Computed values

Measurements on Na3ScF6 (P21/c) find a volume of 13.20 Å³/atom (diffraction). r²SCAN gives Na3ScF6 in Fm-3m a cell volume per atom of 14.2 Å³/atom.
SCAN gives TiPt₂Al in P4/mmm, tetragonal an average DOS within approximately ±0.2 eV of the Fermi level of 0.607 states/eV per atom and a mean magnitude of the group velocity on the Fermi surface of 3.891 10⁵ m/s.
GFN1-xTB (tight binding) gives Si₅CSn₄ in R3m, rhombohedral ((11-20) in-plane biaxial strain of +0.5%) a strain energy of 0.271 meV per atom and a mean in-plane stress (negative in compression) of 0.465 GPa.
optB88-vdW predicts that ZrTi₃Co₂Ge₂ in Pm, monoclinic has an average DOS within approximately ±0.2 eV of the Fermi level of 0.874 states/eV per atom.
r²SCAN predicts that CuAgSn6 in R-3 has an average DOS within approximately ±0.2 eV of the Fermi level of 0.427 states/eV per atom, a shear modulus (VRH average) of 12.95 GPa, a Young's modulus (Voigt–Reuss–Hill average) of 36.19 GPa, a second-order elastic constant C11 of 83.38 GPa, a second-order elastic constant C12 of 55.84 GPa and a second-order elastic constant C13 of 48.95 GPa.
r2SCAN-L predicts that V₂Sb in I4/mmm, tetragonal has an average DOS within approximately ±0.2 eV of the Fermi level of 1.006 states/eV per atom and a mean magnitude of the group velocity on the Fermi surface of 3.197 10⁵ m/s.
HSE predicts that LaAgTiO₄ in P4/nmm, tetragonal has a theoretical smallest direct gap of 3.168 eV.
r²SCAN gives Nb₃Al in P4/mmm, tetragonal (sheared by +3% between the [110] and [001] axes) a mean nearest-neighbour distance of 2.797 Å, a minimum first-shell distance around Nb of 2.796 Å and a distance from niobium to the furthest atom in its first coordination sphere of 3.394 Å.
LDA gives Rb2TiBr4I2 in C2/m (remark: doubtful) an average electron effective mass of 1.19 m_0.
GGA-PBEsol predicts that FeNi₂Co₉N₃ in P-3m1, trigonal has an enthalpy of formation of -0.04 eV per atom.
GGA-PBEsol predicts that NiRuAl₃ in Cmmm, orthorhombic has a cell volume per atom of 13.1 Å³/atom.
r²SCAN gives Hg2GeS4 in I-42m (remark: doubtful) a hole conductivity effective mass (directional harmonic mean) of 0.934 m_0.
MACE-MPA-0 (machine-learned potential) gives TaV₂Cr₄Mo in Pmmm, orthorhombic a cell volume per atom of 13.5 Å³/atom.
PBE0 gives InGaB₄As₆ in Cm, monoclinic (-1% axial strain in the [001] direction) a theoretical bandgap energy of 1.54 eV.
SCAN0 gives zinc-blende SiSn ((111) in-plane biaxial strain of +0.75%) a theoretical bandgap energy of 1.72 eV.
r2SCAN+rVV10 gives ZnSnSSe in P6₃mc, hexagonal ((0001) in-plane biaxial strain of +1%) a theoretical smallest direct gap of 1.199 eV.
PBEsol+D3 gives In₂BiP in P-4m2, tetragonal an enthalpy of formation of -0.01 eV per atom.
HSE gives Mg₂HfIn in P4/mmm, tetragonal a theoretical bandgap energy of 0.00 eV.
GGA-PBEsol gives Ru₂Al₃ in I4/mmm, tetragonal (remark: doubtful: the average over energy may be far from the value at the Fermi level itself, and can even change the other way) an average DOS within approximately ±0.2 eV of the Fermi level of 0.266 states/eV per atom.
HSE gives Mg3N2 in P-3m1 (-3% biaxial strain in the (11-20) plane) a cell volume per atom of 10.9 Å³/atom.
GGA-PBEsol gives Cu₆SnGe in P4/mmm, tetragonal (remark: without LO-TO splitting) a highest Γ-point phonon frequency of 217 1/cm.
PET-OMat-S (machine-learned potential) gives Pt₄NiCu₅ in P4/mmm, tetragonal (+2% biaxial strain in (001), no Poisson relaxation) a strain energy of 12.49 meV per atom and a mean in-plane stress (negative in compression) of 7.118 GPa.
r²SCAN gives In₃GaAs₃P in P4/mmm, tetragonal (+2.4% biaxial strain in (001), no Poisson relaxation) a theoretical bandgap energy of 0.00 eV.
PET-MAD-S 1.6 (machine-learned potential) predicts that Sr₆AsP₂At₃ in C2/c, monoclinic has a bulk modulus of 26 GPa.